First-principles data

Au1 Cu2 I3 (P3m1), -2.4% uniaxial strain parallel to [11-20] by PBE+D3(BJ) (remark: doubtful: the differences between the cells may be largely numerical noise or rounding) → hole effective mass (harmonic mean over directions) 0.361 m_0
C1 Ga2 S1 (P3m1) by PET-OMAD-S (machine-learned potential) → V/N 15.8 Å³/atom
Mo2 N3 W1 (P63/mmc) by PET-MAD-S 1.6 (machine-learned potential) (remark: without LO-TO splitting) → ω_max(Γ) 592 cm-1
Na2WO4 (Fd-3m), -3% uniaxial strain along [111] by PBEsol → V/N 13.3 Å³/atom [experiment: unstrained Na2WO4 (Fd-3m): volume 13.59 Å³/atom (298 K, diffraction)]